DFT results

- Sr2HfPtO6 [C2/m], In substituting for Hf, 1 in 4: r2SCAN a-axis lattice constant 9.822 Å, lattice parameter b 5.659 Å, c-axis length 5.736 Å, average bond length at the dopant site (6 nearest neighbors) 2.115 Å, relative change in volume per atom 0.325 %
- Hg1 S1 Te3 Zn3(010) slab [Amm2], slab thickness = 12.7 Å: Stillinger-Weber (force field) surface energy σ 0.58 J m-2
- Ba2SrCaSe4 [P2/m], As substituting for Se (next to 3 Ba, 2 Ca and 1 Sr), 1 in 24: r2SCANh theoretical largest energy gap near the Fermi level 1.192 eV, theoretical highest occupied to lowest unoccupied eigenvalue gap 1.162 eV, net spin magnetic moment per cell 1 μ_B
- As2 S1 Sc4 Se1 [P2/m], Cl atom occupying a S lattice site, substituted fraction x = 1/4: HSE06 density of electronic states g(E) within roughly 0.4 eV on either side of the Fermi level 0.346 states/eV per atom
- MgCd3STe3 [P3m1]: HSE06 E_f -0.76 eV per atom
- Cd1 O1(0001) slab [P6_3/mmc], slab thickness = 7.1 Å: TASK VBM depth below vacuum 4.98 eV
- Al1 B1 Ga2 P4 [P3m1], Si atom occupying a P lattice site (next to 1 Al and 3 Ga), substituted fraction x = 1/16: HSE06 (remark: doubtful: the k-mesh, or the interpolation on it, may be too coarse) theoretical largest energy gap near the Fermi level 0.784 eV
- Al1 Bi1 O4(100) slab [Cmmm], slab thickness = 6.5 Å: HSE06 VBM depth below vacuum 8.16 eV
- As1 S2 Sb2 [C2/m], Mn atom occupying a Sb lattice site (3-fold site), substituted fraction x = 1/12: HSE06+D3 a-axis lattice constant 10.84 Å, lattice parameter b 3.918 Å, c-axis length 12.19 Å, average bond length at the dopant site (3 nearest neighbors) 2.547 Å, relative change in volume per atom -1.688 %
- Hf3TiAl8 [R3m]: r2SCAN density of electronic states g(E) within roughly 0.4 eV on either side of the Fermi level 0.356 states/eV per atom
- Co1 Fe3 Sn4 [Im-3m]: SevenNet-0 (machine-learned potential) (remark: not the ground state) θ_D^el 207.1 K
- Hf1 Nb5 Ta4(110) slab [P4/mmm], slab thickness = 9.3 Å: r2SCAN+SOC work function φ 4.68 eV
- Ga3 Pt2 Sc3 [P-62m]: LDA (remark: doubtful: it includes the strain energy of another functional's geometry) E_f -0.91 eV per atom
- In1 Li1 Mg1 O3(010) slab [Imm2], slab thickness = 10.7 Å: PBEsol VBM depth below vacuum 5.46 eV
- Al2 La6 O1 [Fm-3m], neutral La antisite on the Al site, 36-site supercell, all Δμ = 0 relative to the elemental phases: HSE06 (remark: doubtful: it includes the strain energy of another functional's geometry) formation enthalpy 2.09 eV
- Cs2 Cu1 K2 Rb1 Sb2 [R-3m], neutral Cs antisite on the K site, supercell of 32 atoms: revPBE0 theoretical largest energy gap near the Fermi level 2.419 eV, theoretical highest occupied to lowest unoccupied eigenvalue gap 2.419 eV
- Te1 Zn1 [P6_422], Sn atom occupying a Te lattice site, substituted fraction x = 1/12: TM (remark: doubtful) net spin magnetic moment per cell 0.201 μ_B, max. atomic spin moment m_s 0.049 μ_B
- Ga1 Pd2 Si1 Sr1 [P4/nmm]: HSE06 density of electronic states g(E) within roughly 0.4 eV on either side of the Fermi level 0.466 states/eV per atom
- As1 Bi1 Ca2 [P4/mmm], neutral Bi antisite on the As site, 32-site supercell, all Δμ = 0 relative to the elemental phases: r2SCAN (remark: doubtful) formation enthalpy 0.81 eV
- vacancy-ordered double perovskite Rb2HfCl6, neutral interstitial H, supercell of 36 atoms: TASK theoretical largest energy gap near the Fermi level 4.359 eV, theoretical highest occupied to lowest unoccupied eigenvalue gap 0.527 eV
- Cr1 Hf1 N1 [P4/nmm], Ni atom occupying a Cr lattice site, substituted fraction x = 1/8: PBEsol (remark: doubtful) substitution energy E_sub 0.40 eV
- O6 Pt1 Ra2 Sc1 [Fm-3m], neutral O interstitial, supercell of 40 atoms: LDA density of electronic states g(E) within roughly 0.4 eV on either side of the Fermi level 0.467 states/eV per atom
- Sc2AsSb [P4/mmm]: r2SCAN+SOC cell volume per atom 23.0 Å³/atom
- B6 Ca1 W2 [Immm], Al atom occupying a B lattice site (8-fold site), substituted fraction x = 1/18: r2SCAN density of electronic states g(E) within roughly 0.4 eV on either side of the Fermi level 0.285 states/eV per atom
- Hf2Ti4In2C [I4/mmm], (101) surface, 9.8 Å film: r2SCAN theoretical energy gap 0.00 eV
- h-YInO3: LDA theoretical largest energy gap near the Fermi level 2.075 eV, theoretical highest occupied to lowest unoccupied eigenvalue gap 2.075 eV [experimental value: band gap = 3.8 eV (powder, diffuse reflectance edge)]
- CuInS2 [Pnma], (110) surface, 9.2 Å film: N12 theoretical min. direct gap 0.934 eV [experimental value: bulk CuInS2 (chalcopyrite, I-42d): band gap = 1.53 eV]
- As3 In1 Pd4 Sr2 [C222], Co atom occupying a Pd lattice site (site 1 of 3), substituted fraction x = 1/12: r2SCAN a-axis lattice constant 6.144 Å, lattice parameter b 6.158 Å, c-axis length 10.79 Å, average bond length at the dopant site (4 nearest neighbors) 2.454 Å, relative change in volume per atom -0.915 %
- Rb2Te5 [C2/m], (110) surface, 6.7 Å film: evGW0@r2SCAN theoretical min. direct gap 2.814 eV
- Mo3 Ta4 [I4/mmm], neutral vacancy on the Mo sublattice (site 2 of 2), supercell of 35 atoms: r2SCAN density of electronic states g(E) within roughly 0.4 eV on either side of the Fermi level 0.881 states/eV per atom
- Ru2Co3Al5 [P4/mmm], (101) surface, 11.3 Å film: PBEsol surface energy σ 2.98 J m-2
- Ba3 Ga2 [P4/mbm], neutral interstitial Kr, Ba-rich limit, 30-atom supercell: PET-OMat-S (machine-learned potential) formation enthalpy 0.08 eV